Within r2SCAN meta-GGA, tetragonal RuInO4 (I4_1md) is found to have a density of 6.58 g/cm³, a formation energy with respect to competing phases of 32 meV atom⁻¹ and a crystal binding energy relative to isolated atoms of 4.68 eV per atom.
a (13-1)-oriented monoclinic MoLaO4 surface (C2/c) was studied in r2SCAN+U, where its surface energy equals 0.87 J m⁻².
Within r2SCAN meta-GGA, luzonite-type In0.25Ga0.75N is found to have a volume of 12.3 Å3/atom.
a (211)-oriented tetragonal V5Ge3 surface (I4/mcm) was studied in r2SCAN meta-GGA, where its workfunction equals 4.51 eV.
Within r2SCAN meta-GGA, orthorhombic Al2Co3B2 (Cmmm) is found to have a maximum local magnetic moment of 0.84 Bohr magnetons, a spontaneous magnetization of 0.39 T, a Fermi-level spin polarization magnitude of 6 % and an energetic preference for ferromagnetism over the lowest-lying alternative ordering of 21 meV per magnetic atom.
Within r2SCAN meta-GGA, hexagonal Nb36N37 (P-6m2) (NM calculation) is found to have a density of 8.24 g/cm³, a crystal binding energy relative to isolated atoms of 6.83 eV per atom and a density of states at the Fermi level of 0.20 per eV per atom.
Within r2SCAN+rVV10, orthorhombic PbCa3S4 (Pmmm) is found to have a density of 3.97 g/cm³, a formation energy with respect to competing phases of 18 meV atom⁻¹ and a crystal binding energy relative to isolated atoms of 4.76 eV per atom.
Within r2SCAN meta-GGA, orthorhombic AlCuTi (Amm2) is found to have a density of 5.28 g/cm³, a formation energy with respect to competing phases of 35 meV atom⁻¹, a crystal binding energy relative to isolated atoms of 4.42 eV per atom and a density of states at the Fermi level of 0.43 per eV per atom.
orthorhombic ScLiGeO4 (Pnma) was studied in r2SCAN+rVV10, where its magnetic moment equals 0.00 μB/atom.
Ba2SiSe4 (P21/m) was studied in r2SCAN+rVV10, where its volume equals 30.0 Å3/atom.
The (110) surface of ScAu2 (I4/mmm) was studied in r2SCAN+rVV10, where its workfunction equals 4.32 eV.
Within r2SCAN meta-GGA, the (120) surface of OsTe2 (Pnnm) (remark: may be polar) is found to have a surface energy of 1.24 J m⁻².
Within r2SCAN meta-GGA, orthorhombic Pt2Ta (Cmcm) is found to have a volume of 16.1 Å3/atom. Experimentally, it has a volume of 15.90 Å³/atom (diffraction).
Within derived from r2SCAN, and from the RPA on the lowest face (on RPBE's orbitals, with r2SCAN's relaxation), cubic OsV6Si (Pm-3) is found to have a Rice–Thomson ratio μb/γ (b = atomic spacing, γ = RPA surface energy) of 8.7.
Within G₀W₀@r2SCAN, triclinic Tl2Te3O7 (P-1) is found to have a theoretical difference between the direct and fundamental G0W0 band gaps without excitonic effects of 0.05 eV.
Within r2SCAN meta-GGA, a (101)-oriented orthorhombic Hf2CaN3 surface (Pnma) is found to have a workfunction of 1.39 eV.